DFT results

formula  space group  case  experimental value  method  remark  result
rhombohedral manganous sulfide (MnS)  R3̄m  neutral manganese vacancy (VMn), 28-atom cell, S-rich  -  SevenNet-0 (machine-learned potential)  -  energy of formation -1.04 eV
orthorhombic Be₃ZnO₄  Amm2  -  -  DFT-PBEsol  -  reciprocal of the direction-averaged inverse hole effective mass 1.317 m_0; polycrystalline shear modulus in the Voigt-Reuss-Hill approximation 80.62 GPa; Hill-averaged Young's modulus 210.1 GPa
cubic sodium iodide (NaI)  F4̄3m  -  NaI (Fm-3m): volume 33.90 Å³/atom (diffraction)  DFT-PBE  -  atomic volume 45.8 Å³ per atom
tetragonal ordered Rb₀.₅Na₀.₅F  P4/mmm  -  -  SevenNet-l3i5 (machine-learned potential)  doubtful: the cell and its end members may not have kept one structure  E_mix (ref. NaF and RbF, both Fm3̄m) 139.7 meV/atom
15R-zinc monosulfide  -  -  ZnS (zinc blende, F-43m): band gap 3.68 eV (direct, bulk)  DFT-r2SCAN  -  calculated largest E_g near the Fermi energy 2.733 eV; calculated highest occupied to lowest unoccupied eigenvalue gap 2.733 eV
In2GaN2As  P3m1  (11-20) surface, 7.2 Å film  -  DFT-PBEsol  -  ionization potential 4.75 eV
orthorhombic HfSnO₄  Cmmm  (100)-oriented surface, 10.3 Å film  -  DFT-PBE  -  specific surface energy 0.97 J/m²
cubic NbCoPb  F4̄3m  -  -  DFT (LDA)  -  conduction-band effective mass 1.28 m_0
monoclinic Mg₂SnGeN₄  Pc  -  -  DFT-PBE  -  mass density 4.664 g cm⁻³; mean distance to the closest neighbouring atom 1.983 Å; lattice parameter a 5.382 Å; unit-cell edge length b 6.819 Å; lattice parameter c 5.743 Å; ∠(a, c) of the conventional cell 90.02 deg
fluorite-type PtAl2  Fm-3m  (111) surface, 13.6 Å film  bulk PtAl2 (Fm-3m): band gap 0 eV (a metal, no gap)  RPBE  -  calculated VBM–CBM gap 0.00 eV
alpha-CdSO4  Pmn21  (100) surface, 9.8 Å film  -  DFT-PBEsol  -  specific surface energy 0.39 J/m²
monoclinic ordered Ga₀.₆Al₀.₄P  Cm  neutral gallium-on-aluminum antisite (GaAl) (site 1 of 2), 30-atom cell  -  DFT-PBEsol  -  calculated highest occupied to lowest unoccupied eigenvalue gap 1.405 eV
monoclinic GeSi₄C  Cm  (010)-oriented surface, 7.2 Å film  -  DFT-PBE  -  mean distance to the closest neighbouring atom 2.033 Å; extent of the slab's atomic coordinates along the surface normal 6.039 Å; shortest nearest-neighbor distance 1.802 Å
inverse perovskite Sc₃AlC  -  neutral carbon-on-aluminum antisite (CAl), 40-atom cell, from the pure elements  -  LAK  doubtful: it includes the strain energy of another functional's geometry  energy of formation 3.71 eV
parascandolaite (potassium trifluoromagnesate)  -  antimony-on-magnesium substitution (SbMg), 1 in 7  -  revPBE  -  total spin magnetic moment of the cell 1 μ_B; max. atomic spin moment m_s 0.604 μ_B
trigonal TaNb₂C₃  P3̄m1  (101̄0)-oriented surface, 5.5 Å film  -  DFT-PBE  -  E_vac − E_F 4.02 eV